Computed values

Compound  Space group  Case  Method  Remark  Result  experimental value
alpha-quartz SiO₂  -  +1% biaxial strain in the (0001) plane  DFT (PBEsol)  -  lowest optical-branch frequency at the BZ center (negative for an imaginary mode) 114.2 cm-1; average lattice thermal conductivity at 300 K 4.298 W/mK; lattice thermal conductivity κ_⊥ (normal to c) at 300 K 3.518 W/mK; lattice thermal conductivity κ_L along c at 300 K 5.859 W/mK; average lattice thermal conductivity of the isotopically pure crystal at 300 K 4.306 W/mK  unstrained SiO2 (quartz, P3121): thermal conductivity = 7.69 W/(m K) (average over directions), thermal conductivity = 0.0621 W/(cm K) (single crystal, in the basal plane, 300 K, recommended values, high purity), thermal conductivity = 12 W/(m K) (along c, 323 K)
A15 V₃Sn  -  +0.5% biaxial strain in the (001) plane  MS1  -  volume 15.2 Å³ per atom  unstrained V3Sn (Pm-3n): volume = 15.35 Å³/atom (diffraction)
B2 CoSi  -  +0.5% uniaxial strain along [001]  HSE12s  -  volume 10.5 Å³ per atom  -
P₂Se  P2₁/m  -1.5% biaxial strain in the (001) plane  rVV10  doubtful: the gap is so narrow that the bands may be crossed or inverted  calculated band-gap energy 0.06 eV  -